Q: What does optB88-vdW give for Mo$_{2}$W$_{2}$Si$_{7}$Ge [I4mm] (at a pressure of 4.5 GPa)?
A: The V/N is 13.8 Å³/atom.

Q: What does vdW-DF-cx give for WRu2Zn [Fm-3m] (at 10 GPa)?
A: The V/N is 13.5 Å³/atom.

Task: estimate the vdW-DF3-opt1 result for La4AsPI4 [C2/m].
Answer: V/N 35.0 Å³/atom

Task: estimate the HSE06 result for Ba2N2F [C2/c].
Answer: V/N 20.1 Å³/atom

Task: estimate the OFR2 result for AlHg$_{2}$AuS$_{4}$ [I$\bar{4}$2m].
Answer: V/N 23.1 Å³/atom

Q: What does HSE06 give for MgNi$_{2}$FeN [P4/mmm]?
A: The V/N is 11.4 Å³/atom.

Q: What does EAM (force field) give for CuAu$_{3}$ [Pm$\bar{3}$m] ((110) in-plane biaxial strain of -1%)?
A: The V/N is 15.2 Å³/atom.
In the lab, unstrained CuAu3 (Pm-3m) shows a volume of 17.07 Å³/atom (diffraction).

Task: estimate the HSE12s+SOC result for In$_{2}$ZnLi$_{2}$Se$_{4}$S [Cm].
Answer: V/N 24.8 Å³/atom

Task: estimate the MACE-MPA-0 (machine-learned potential) result for TaScCaBaO$_{6}$ [F$\bar{4}$3m].
Answer: V/N 13.8 Å³/atom

Q: What does HSE06 give for Mn2Al [I4/mcm] (remark: not the ground state; doubtful)?
A: The V/N is 12.3 Å³/atom.

Q: What does PET-OMAD-S+D3(BJ) (machine-learned potential) give for SnTiHfO$_{6}$ [P312] (at a pressure of 3 GPa)?
A: The V/N is 11.0 Å³/atom.

Task: estimate the WC result for Li$_{2}$BaSe$_{2}$ [I4/mmm].
Answer: V/N 22.6 Å³/atom